First-principles data

* NbWCo4 (space group F-43m), +3% uniaxial strain along [001], other dimensions held: PBEsol (remark: doubtful) largest spin moment on one atom 0.293 μB
* TlI-type silver chloride (space group Cmcm, orthorhombic): GW (G0W0 from PBE) calculated band gap 1.6 eV; vs observed: AgCl (Fm-3m): band gap = 3.25 eV